compound & symmetry & system & theory & remark & result & measured \\
\hline
Cs2BaZrS4 & P-3m1 & at 2 GPa & DFT-PBE & - & cell volume per atom 29.4 A^3/atom & - \\
Fe7NiB4 & Amm2 & at 2.5 GPa & DFT-PBEsol & - & density of states within about 0.4 eV of the Fermi energy 0.792 states/eV per atom; DOS spin polarization near E_F -17.73 %; largest atomic spin magnetic moment 2.016 μB & - \\
HfZr2N3 & P2/m & -0.75% biaxial strain in the (001) plane & DFT-PBE & - & largest N–ligand distance in the first coordination shell 2.318 Å; out-of-plane strain normal to (001) 0.643 % & - \\
KIn2CSb & P4mm & +3% biaxial strain in the (001) plane & DFT-r2SCAN & doubtful & strain energy per atom 10.24 meV per atom & - \\
silver indium sulfide & Pmm2 & - & DFT-PBEsol & - & relative energy vs. I-42d ordering 9.223 meV per atom & - \\
Mn2VSbTe5 & - & sheet & DFT-PBE & - & net spin moment 1.26 μ_B/atom & - \\
InAl3AsBi3 & Cm & - & PET-OMat-S (machine-learned potential) & - & heat of formation 0.00 eV atom⁻¹ & - \\
alpha-cristobalite silica & - & - & DFT (LDA) & - & Voigt–Reuss–Hill shear modulus 38.12 GPa; polycrystalline Young's modulus (Hill) 53.93 GPa; C11 47.40 GPa; C12 4.71 GPa; C13 -10.36 GPa; C33 41.71 GPa & shear modulus 39.1 GPa (Hill average of Brillouin-scattering elastic constants), Young's modulus 65.2 GPa (low cristobalite), C11 59.4 GPa (Brillouin scattering), C12 3.8 GPa (single crystal, Brillouin scattering), C13 -4.4 GPa (single crystal, Brillouin scattering), C33 42.4 GPa (single crystal, Brillouin scattering) \\
β-zirconium monosilicide & Cmcm & -0.75% biaxial strain in the (010) plane & MACE-MPA-0 (machine-learned potential) & - & strain energy per atom 2.438 meV per atom; half-trace of the in-plane stress tensor (compression negative) -3.002 GPa & - \\
lead zirconate & Amm2 & +3% biaxial strain in the (001) plane, other dimensions held & MACE-MPA-0 (machine-learned potential) & - & strain energy per atom 25.66 meV per atom; half-trace of the in-plane stress tensor (compression negative) 8.416 GPa & - \\
copper aluminum oxide & P3m1 & - & SevenNet-0 (machine-learned potential) & - & heat of formation -1.66 eV atom⁻¹ & - \\
CoNi3GeSi3 & Pm & +2% biaxial strain in the (010) plane & DFT-r2SCAN & - & a 5.261 Å; b lattice parameter 3.184 Å; lattice constant c 5.833 Å; mass density 6.660 g/cc; ⟨d_NN⟩ 2.279 Å; distance from germanium to the closest atom in its first coordination shell 2.340 Å & - \\
Ti2NbVSi4 & Pmmm & - & revTPSS & - & heat of formation -0.55 eV atom⁻¹ & - \\
antimony telluride & - & atomically thin sheet & DFT-r2SCAN & - & E_vac − E_CBM 4.03 eV & - \\
SbTiNbO6 & P-1 & - & DFT-PBEsol & doubtful: the result may have an error that comes from the set-up or the analysis & effective mass of electrons 1.33 m₀ & - \\
CuSnO2 & P4mm & -1.5% biaxial strain in the (001) plane & rev-vdW-DF2 & - & strain energy per atom 3.332 meV per atom; half-trace of the in-plane stress tensor (compression negative) -2.078 GPa & - \\
ZrMoN2 & P-6 & - & SevenNet-l3i5 (machine-learned potential) & - & cell volume per atom 11.9 A^3/atom & - \\
RuPt2NiGe4 & Pm & - & PET-OMat-S (machine-learned potential) & - & heat of formation -0.36 eV atom⁻¹ & - \\
GeBi3SbTe7 & P3m1 & -2.4% uniaxial strain along [11-20] & rev-vdW-DF2 & - & cell volume per atom 32.6 A^3/atom & - \\
CSi7 & Amm2 & -1.2% biaxial strain in the (100) plane & DFT-PBEsol & - & calculated energy gap 0.00 eV & - \\
Ir5Sn7 & I4mm & - & WC & doubtful & density of states within about 0.4 eV of the Fermi energy 0.367 states/eV per atom & - \\
BaEuV2O6 & P4/mmm & - & DFT-PBEsol & - & mass density 7.056 g/cc; ⟨d_NN⟩ 2.082 Å; a 5.464 Å; lattice constant c 3.840 Å; mean distance d_avg of the 6 nearest atoms from the V site 1.929 Å & - \\
MgZn3S2Se2 & P3m1 & - & PET-MAD-S 1.6 (machine-learned potential) & - & cell volume per atom 21.9 A^3/atom & - \\
In2Al3P2As3 & R3m & - & MACE-MPA-0 (machine-learned potential) & - & compression modulus 72 GPa & - \\
Ag2InSn & Cmmm & - & PET-MAD-S 1.6 (machine-learned potential) & - & cell volume per atom 20.9 A^3/atom & - \\
La2FeAlO6 & R-3 & - & PET-OMat-S (machine-learned potential) & - & compression modulus 64 GPa & - \\
InGaAl2O6 & Cm & +0.5% biaxial strain in the (001) plane & DFT (LDA) & - & calculated energy gap 1.77 eV & - \\
Li2Ga & Cmcm & +1.5% biaxial strain in the (010) plane & DFT (LDA) & - & cell volume per atom 14.5 A^3/atom & unstrained Li2Ga (Cmcm): volume 15.83 Å³/atom (diffraction) \\
GaTaN2O & C2/m & on the lattice of AlTaN2O & DFT-PBEsol & - & ⟨d_NN⟩ 1.923 Å; mean distance d_avg of the 4 nearest atoms from the Ga site 1.989 Å & - \\
BiSbSe3 & C2/m & - & DFT-HSE06 & doubtful: the step to a band edge, which was taken from another method's bands, may not hold here & calculated energy gap 0.52 eV & - \\
HfTaNbC3 & P3m1 & - & DFT-PBE & - & cell volume per atom 11.7 A^3/atom & - \\
ScIn3O6 & R3 & -0.8% biaxial strain in the (0001) plane & PBE0 & - & calculated energy gap 4.31 eV & - \\